Computed values

[HSE] Mg3V2O8 (space group Cmce): volume = 11.0 Å3/atom
[r2SCAN+rVV10] KCdAuSe2 (space group Cmme): enthalpy of formation = -0.76 eV per atom
[r²SCAN] Cu2Sn (space group P63/mmc): intermediate principal plasma energy normalized to the largest = 0.87, α_sol (flat surface) = 19 %, −Re(ε)/Im(ε) at a wavelength of 1550 nm = 0.22, reflectivity R(λ = 1550 nm) = 80 %, reflectance difference between polarizations at 1550 nm = 6 points
[r²SCAN] Ti2ReB2 (space group P4/mbm): volume = 11.1 Å3/atom; vs experimental value: volume = 11.09 Å³/atom (diffraction)
[Boltzmann equation in r2SCAN] CaAs2P (space group P-1) (remark: without scattering by electrons): ratio of maximum to minimum directional lattice thermal conductivity at room temperature from the Boltzmann transport equation with the r2SCAN functional = 1.79, minimum over directions of the lattice thermal conductivity κl at room temperature from r2SCAN Boltzmann transport = 2.42 W m-1 K-1, isotropic average of the lattice thermal conductivity at room temperature at the r2SCAN level = 3.26 W m-1 K-1
[r2SCAN+rVV10, with independent particles] ZnSn2Sb3 (space group P-4m2): optical constant k of the film at 193 nm = 2.09, film n at 193 nm = 0.46
[r²SCAN] Li4V2F9 (space group P-3c1): volume = 10.0 Å3/atom
[r²SCAN] BaCu2Al3 (space group P6/mmm): net magnetic moment μ = 0.00 μB/atom
[r²SCAN] Hf2N (space group P42/mnm), (111) slab: work function φ = 4.06 eV
[HSE06 with spin-orbit coupling where it matters, at 300 K] Ag2ZnSnTe4 (space group I-4): conduction-band DOS effective mass from HSE06 = 0.09 m0
[evGW0] MgHgSe2 (space group Pmn21): calculated bandgap = 1.65 eV
[the Bethe-Salpeter equation for an X-ray absorption spectrum (on r2SCAN's bands)] KC3O5N4H (space group P-1): X-ray absorption cross section at the first maximum of the nitrogen K edge from the Bethe–Salpeter equation = 3.22 Mb